Simulation summary

cubic aluminum monophosphide, +1% uniaxial strain along [111] by RPBE → volume 21 Å³/atom
metallic silver (Ag) by rev-vdW-DF2 → volume 18 Å³/atom [experiment: volume = 17.06 Å³/atom (diffraction)]
molybdenum (Mo), at 10 GPa by DFT (PBEsol) → density of electronic states g(E) within roughly 0.2 eV on either side of the Fermi level 0.611 states/eV per atom, Fermi-surface average of vF 8.240 10⁵ m/s, direction-averaged Drude plasma frequency 9.212 eV, direction-averaged ρλ 5.577 10⁻¹⁶ Ω m² [experiment: Mo (Im-3m): product of resistivity and mean free path = 7.7 10⁻¹⁶ Ω m² (film, 295 K, by Fuchs' model, Fuchs-Sondheimer fit of resistivity against thickness); Mo (Im-3m) at ambient pressure: plasma energy = 5.78 eV (from infrared Drude fit, optical)]
Al₃NP₂ (space group P3m1), +0.8% biaxial strain in the (11-20) plane by PBEsol+D3(BJ) → strain-induced change in total energy 1.352 meV per atom, average in-plane stress (tensile positive) 1.665 GPa
diamond (carbon), -2% biaxial strain in the (001) plane by DFT (PBEsol) → strain-induced change in total energy 17.41 meV per atom, average in-plane stress (tensile positive) -25.25 GPa
zinc-blende beryllium selenide, +1.5% uniaxial strain along [111], other dimensions held by PET-OMAD-S+D3(BJ) (machine-learned potential) → strain-induced change in total energy 1.875 meV per atom, uniaxial stress σ (positive in tension) 2.456 GPa
GaBP2 (space group P-4m2), +1% biaxial strain in the (001) plane by DFT (PBEsol) → B0 111 GPa
Ga₂Zn (space group Fm3̄m) by WC (remark: doubtful) → Fermi-surface average of vF 13.23 10⁵ m/s
potassium lanthanum sulfide (KLaS₂) (space group R3̄m) by DFT (PBEsol) → C33 56.27 GPa, C44 22.19 GPa, polycrystalline Poisson's ratio ν (Hill average) 0.253, aggregate compressional wave velocity VP 4.503 km s⁻¹, polycrystalline shear wave velocity 2.588 km s⁻¹, Debye characteristic temperature from elastic data 281.2 K
α-germanium(II) telluride (space group R3m) by DFT (PBE) → volume 28 Å³/atom [experiment: GeTe (Fm-3m): volume = 27.16 Å³/atom (diffraction)]
rutile germanium(IV) oxide (space group P4₂/mnm), at 3 GPa by r2SCAN+D3(BJ) → hole effective mass mh* harmonically averaged over directions 1.278 m_e
Si₂As₂O (space group Cmc2₁) by PBE0@PBE → calculated min. direct gap 2.520 eV
zinc monoxide (ZnO) (space group F4̄3m), +1.2% uniaxial strain along [110] by r2SCAN meta-GGA → volume 12 Å³/atom [experiment: unstrained ZnO (P63mc): volume = 11.80 Å³/atom (diffraction)]
CaAgTeF (space group P4/nmm) by DFT-LDA → electron effective mass m* 0.22 m_e
Al₃Rh (space group Pm3̄m) by PET-OMAD-S (machine-learned potential) (remark: without LO-TO splitting) → highest phonon wavenumber at q = 0 (without LO–TO splitting) 377 1/cm
WZrGe₂ (space group P6̄m2) by DFT (PBE) → density of electronic states g(E) within roughly 0.2 eV on either side of the Fermi level 0.888 states/eV per atom, Fermi-surface average of vF 3.719 10⁵ m/s